First-principles data

compound; symmetry; case; expt.; theory; remark; result
BInPSb; P3m1; -2.4% [1-100] uniaxial strain; -; r²SCAN; -; atomic volume 21.5 A^3/atom
FK3O4Se; P-43m; using the K3TeO4F cell parameters; -; HSEsol; -; m_e* 0.56 m0
ordered AlP0.125As0.5Sb0.375; R3m; -; -; PET-MAD-S 1.6 (machine-learned potential); -; "G_Hill 34.95 GPa; Hill Young's modulus E_H 88.07 GPa; elastic stiffness coefficient c11 111.4 GPa; elastic stiffness coefficient c12 37.78 GPa; elastic stiffness coefficient c13 31.13 GPa; elastic stiffness coefficient c33 127.5 GPa"
Cu4PbZn; P-1; -; -; SOGGA11; -; density of electronic states g(E) within roughly 0.2 eV on either side of the Fermi level 0.291 states/eV per atom
W2PtAl3; R-3m; -; -; r²SCAN; -; density of electronic states g(E) within roughly 0.2 eV on either side of the Fermi level 0.470 states/eV per atom
Co2FeGe; P4/mmm; under biaxial strain of -0.8% in the (001) plane; unstrained Co2FeGe (Fm-3m): saturation moment per atom 1.498 μB (polycrystal, saturation magnetization); r²SCAN; -; magnetization M 1.45 Bohr magnetons per atom
In2S5Sr2; Ima2; -; -; r²SCAN; -; calculated E_g (direct) 0.967 eV
RbSbTe2; R3m; -; -; PBE0; -; calculated E_g (direct) 2.364 eV
ordered In1.5Ga0.5S2Te; Cm; -; -; r²SCAN; -; atomic volume 29.7 A^3/atom
GaHg2RbTe4; I222; -; -; HSE; -; atomic volume 38.9 A^3/atom
ordered GaSb0.5As0.5; Ima2; -; GaSb0.5As0.5 (alloy, F-43m): band gap 0.81 eV; HSE; doubtful: a label or description may not fit the structure that was computed; calculated electronic band gap 0.56 eV
MgO4Ti2; Fd-3m; -1.2% [111] uniaxial strain; -; r²SCAN; -; "density of electronic states g(E) within roughly 0.4 eV on either side of the Fermi level 0.585 states/eV per atom; E_strained − E_unstrained 0.941 meV atom⁻¹; uniaxial stress (+ tensile, − compressive) -2.183 GPa"